DFT-HSE06 gives Sr2CdSb2 (space group Cmc21) (+0.5% uniaxial strain along [001]) a calculated smallest direct gap of 1.270 eV, an energy relative to the unstrained cell of 0.067 meV/atom and a uniaxial stress, positive in tension of 0.128 GPa. DFT (LDA) predicts that Ba$_{2}$O$_{6}$SnZr (space group Fm-3m, No. 225) has a calculated smallest direct gap of 4.417 eV. Measurements on BaZr0.5Sn0.5O3 (alloy, Pm-3m) find a band gap of 4.2 eV (UV-vis diffuse reflectance at room temperature). TASK gives Cs$_{3}$Pd$_{2}$RbTe$_{4}$ (space group C2, No. 5) (at 1 GPa) a calculated smallest direct gap of 1.499 eV. TASK gives InGa4AlSb6 (space group P3m1) a calculated smallest direct gap of 0.534 eV. DFT-HSE06 gives Sb2O5 (space group Fdd2) (+2% biaxial strain in the (001) plane) a calculated smallest direct gap of 2.550 eV. DFT-HSE06 predicts that Cd$_{2}$SeTe$_{2}$Zn (space group P3m1, No. 156) has a calculated smallest direct gap of 1.314 eV. revM06 gives chalcopyrite CuInTe$_{2}$ (-0.5% biaxial strain in the (110) plane) a calculated smallest direct gap of 2.512 eV. Experiment gives unstrained CuInTe2 (I-42d) a band gap of 1.06 eV. r2SCANh gives CuAgGeS2Te (space group Cm) (+3% biaxial strain in the (010) plane, other dimensions held) a calculated smallest direct gap of 1.014 eV, an energy relative to the unstrained cell of 17.01 meV/atom and a mean in-plane stress, positive in tension of 3.636 GPa. DD-PBE0 gives AlGaI$_{8}$Li$_{2}$ (space group C2, No. 5) (-0.75% uniaxial strain along [001]) a calculated smallest direct gap of 4.878 eV. DD-r2SCANH predicts that w-BN (space group P63mc) has a calculated smallest direct gap of 10.80 eV. Measurements on BN (hexagonal layered, P63/mmc) find a smallest direct gap of 6.36 eV (film, 300 K, photocurrent excitation spectroscopy). DFT-PBEsol gives Au$_{2}$Rb$_{2}$Te$_{4}$Th (space group C2/m, No. 12) (remark: doubtful) a calculated smallest direct gap of 0.830 eV. rev-vdW-DF2 predicts that Al$_{2}$O$_{4}$Sr (space group C2, No. 5) (+1.5% biaxial strain in the (010) plane, other dimensions held) has a calculated smallest direct gap of 4.176 eV. As measured, unstrained Al2O4Sr (P21) has a band gap of 6.5 eV.